{"formula": "ordered Cd0.5Zn0.5Se", "sg": "P3m1, no. 156", "xc": "r²SCAN", "atomic volume [A^3/atom]": 25.7}
{"formula": "delafossite copper aluminum dioxide", "sg": "R-3m, no. 166", "case": "biaxially strained by +2% in the (10-10) plane", "xc": "r2SCAN+rVV10", "atomic volume [A^3/atom]": 10.1, "expt.": "unstrained CuAlO2 (R-3m): volume = 10.04 Å³/atom (diffraction)"}